First-principles data

At the PBE+D4 level, ordered In0.5Ga0.5P0.5As0.5 in I2_12_12_1 shows a theoretical band gap of 0.54 eV.

According to DFT-PBEsol, the (110) surface of Ti2ZrCN2 in I4mm (6.6 Å film) has a surface energy of 1.55 J/m2.

According to r2SCAN+D3(BJ), the point defect P_S in 1T-hafnium(IV) sulfide in P-3m1 (1 in 18) has a lattice constant a of 3.625 Å, a lattice constant c of 5.761 Å, a mean distance from the doped site to its 3 nearest neighbours of 2.552 Å and a change in volume per atom of -1.458 %.

According to BLYP, the YAl2N3(10-10) surface in P-3m1 (5.4 Å film) (remark: doubtful: it includes the strain energy of another functional's geometry) has a surface energy of 2.23 J/m2.

According to HSEsol, the TiGeO4(100) surface in Pmn2_1 (8.7 Å film) has an electron affinity of 3.84 eV.

At the DFT-PBEsol level, lanthanum scandium oxide in R-3c shows a highest zone-centre vibration of the computed cell of 690.3 cm⁻¹.

In experiments on SnO2 (Pbcn), the band gap is 3.74 eV (film, optical transmission). According to HSE06@PBE, the alpha-PbO2-type tin(IV) oxide(001) surface in Pbcn (10.5 Å film) has a theoretical band gap of 2.09 eV.

Experiment gives bulk CdSnAs2 (I-42d) a band gap of 0.26 eV. According to rSCAN, the cadmium tin diarsenide(11-20) surface in R-3m (4.0 Å film) has a theoretical band gap of 1.35 eV.

At the HSE06@PBE level, an atomically thin sheet of ordered Sn0.5Ge0.5S2 shows a theoretical band gap of 1.78 eV.

At the DFT-PBEsol level, the (010) surface of CaHfSi2 in Amm2 (8.0 Å film) (remark: doubtful: it includes the strain energy of another functional's geometry) shows a surface energy of 1.78 J/m2.

According to SevenNet-0+D3(BJ) (machine-learned potential), ordered K2Sn0.25Si0.75O3 in Pm has a formation energy of -2.19 eV/atom.

According to PBE+D3, Al5InP6 in P31m (remark: doubtful: it includes the strain energy of another functional's geometry) has an energy of mixing from InP and AlP in the P63mc structure of 1.806 meV/atom.